Calculated properties

1. Sr2MgOsO6 (space group Fm-3m): DFT-PBEsol volume per atom 12.2 Å^3/atom
2. β-silver telluride: DFT-r2SCAN VRH shear modulus G 15.69 GPa, Hill-averaged Young's modulus 43.20 GPa, νH 0.376, longitudinal wave velocity of the polycrystalline aggregate 3.098 km/s, S-wave velocity of the polycrystalline material 1.380 km/s, Debye temperature from elastic constants 162.8 K [expt.: Debye temperature 150 K (α, monoclinic, 80 K)]
3. ScGa2Al3N6 (space group P3m1, #156): DFT-PBEsol conduction-band effective mass 1.03 m0
4. L12 YTl3: WC computed energy band gap 0.00 eV [expt.: band gap 0 eV (L1_2, a metal, no gap)]
5. zinc-blende ZnS (space group F-43m), +1% uniaxial strain along [111]: Stillinger-Weber (force field) (remark: without LO-TO splitting) highest phonon wavenumber at q = 0 (without LO–TO splitting) 474 cm^-1 [expt.: unstrained ZnS (F-43m): highest zone-centre phonon 277 cm⁻¹ (Raman scattering at room temperature)]
6. cubic STO (space group Pm-3m, #221): DFT (LDA) (remark: doubtful) hole effective mass mh* harmonically averaged over directions 1.155 m0
7. Cd2ZnS2Se (space group P3m1, #156), under biaxial strain of +2.25% in the (0001) plane: GLLB-SC hole effective mass mh* harmonically averaged over directions 0.427 m0
8. K4FeNi3F12 (space group Cmmm, #65): PBE+U formation energy from the elements -2.70 eV/atom
9. ordered Mg0.5Cd0.25Zn0.25O (space group P3m1, #156), under biaxial strain of +3.6% in the (11-20) plane: DFT (LDA) strain energy per atom 17.02 meV/atom, mean in-plane stress σ∥ (positive = tensile) 6.366 GPa
10. strontium selenogallate (SrGa2Se4) (space group Cccm, #66), under biaxial strain of +2.4% in the (010) plane: DFT-PBEsol hole effective mass mh* harmonically averaged over directions 0.669 m0, strain energy per atom 6.712 meV/atom, mean in-plane stress σ∥ (positive = tensile) 1.740 GPa
11. SnZrTi2O8 (space group Pmm2, #25): SCAN computed energy band gap 2.79 eV
12. cadmium oxide (CdO), two-dimensional (2D) nanosheet: DFT (LDA) vacuum work function 4.19 eV